Simulation summary

Q: What does PBEsol give for orthorhombic Zr6Cr3Ir2Pt in Cmmm, orthorhombic (remark: doubtful: it relaxed to a cell whose proportions differ from the given one's by over 8%)?
A: The formation energy per atom is -0.4 eV/atom.

Q: What does PET-MAD-S 1.6+D3(BJ) (machine-learned potential) give for orthorhombic ordered In0.6Al0.4As in Imm2, orthorhombic?
A: The average volume per atom is 26 Å3/atom.

Task: estimate the SCAN+rVV10 result for monoclinic K3La2TbS6 in C2/m, monoclinic (remark: doubtful: it includes the strain energy of another functional's geometry).
Answer: formation energy per atom -2.2 eV/atom

Q: What does PBEsol give for orthorhombic Ti2NbAl5 in Pmmm, orthorhombic (remark: without LO-TO splitting)?
A: The highest-frequency Γ mode without LO–TO splitting is 361 1/cm.

Task: estimate the LDA result for wolframite-type GaTaO4 in P2/c (+1% uniaxial strain along [100]).
Answer: computed smallest direct gap 3.611 eV

Task: estimate the r2SCAN result for orthorhombic Ca2RhNiZn in Imm2, orthorhombic (at 6 GPa) (remark: without LO-TO splitting).
Answer: highest-frequency Γ mode without LO–TO splitting 244 1/cm

Q: What does optB88-vdW give for β-Nb2N in P-31m?
A: The mean density of states in a window of roughly ±0.4 eV centred on EF is 0.452 states/eV per atom.

Q: What does HSE06 give for tetragonal HfZnIn2 in P4/mmm, tetragonal?
A: The mean density of states in a window of roughly ±0.2 eV centred on EF is 0.269 states/eV per atom, the Hill shear modulus is 52.46 GPa, the Hill-averaged Young's modulus is 132.4 GPa, the C11 is 160.8 GPa, the C12 is 53.73 GPa and the C13 is 59.13 GPa.

Task: estimate the PBEsol result for CaOF in C2/m.
Answer: θD from elastic constants 519.9 K

Task: estimate the WC result for Na2LiAu3C6 in R32 (remark: doubtful: it includes the strain energy of another functional's geometry).
Answer: formation energy per atom 0.3 eV/atom

Task: estimate the PBEsol+SOC result for cubic FeNi7 in Fm-3m, cubic.
Answer: mean density of states in a window of roughly ±0.2 eV centred on EF 1.235 states/eV per atom, largest local magnetic moment (spin contribution) 2.800 μB and maximum magnitude of the site-projected orbital moment 0.056 μB

Q: What does TPSS give for CaIrO3-type magnesium metagermanate (-0.5% biaxial strain in the (100) plane)?
A: The computed Eg is 2.7 eV.
As measured, unstrained MgGeO3 (Pbca) has an optical gap of 5.68 eV (polycrystal, 295 K, diffuse reflectance).